First-principles data

Task: estimate the PET-MAD-S 1.6 (machine-learned potential) result for SrCa2F6 (I4/mmm) (+2% biaxial strain in the (001) plane).
Answer: volume 14.8 Å³ per atom

Q: What does vdW-DF-C09 give for CuAu-I ordered In$_{0.5}$Ga$_{0.5}$As (P$\bar{4}$m2) ((001) biaxial strain, ε = +0.75%)?
A: The volume is 26.3 Å³ per atom.

Q: What does PBEsol+D3(BJ) give for InGa$_{2}$As$_{3}$ (Imm2)?
A: The volume is 24.2 Å³ per atom.

Q: What does PBEsol give for ordered PbS$_{0.25}$Se$_{0.5}$Te$_{0.25}$ (C2/m)?
A: The volume is 28.7 Å³ per atom.

Q: What does PBEsol give for ordered Hf$_{0.5}$Zr$_{0.5}$O$_{2}$ (Pc)?
A: The volume is 11.5 Å³ per atom.

Q: What does PBEsol give for rutile SnO2 (P42/mnm) (at 8 GPa)?
A: The volume is 11.7 Å³ per atom.
When SnO2 (P42/mnm) at ambient pressure is measured, the volume is 11.92 Å³/atom (diffraction).

Task: estimate the PBEsol+D3 result for Ga2Al2P3As (Amm2) (+2.4% uniaxial strain along [010]).
Answer: volume 21.1 Å³ per atom

Q: What does PBE give for NaLiO (F$\bar{4}$3m)?
A: The volume is 11.8 Å³ per atom.

Q: What does PBE give for ordered PbTe$_{0.5}$S$_{0.5}$ (P$\bar{4}$m2)?
A: The volume is 42.7 Å³ per atom.

Q: What does PBE give for anti-CdI2-type Ti2O (P-3m1)?
A: The volume is 12.3 Å³ per atom.

Task: estimate the PBE result for NaBaZrBiO6 (P4/nmm) (-0.5% uniaxial strain along [110]).
Answer: volume 14.8 Å³ per atom

Task: estimate the LDA result for In$_{2}$BAl$_{2}$N$_{5}$ (R3m).
Answer: volume 11.3 Å³ per atom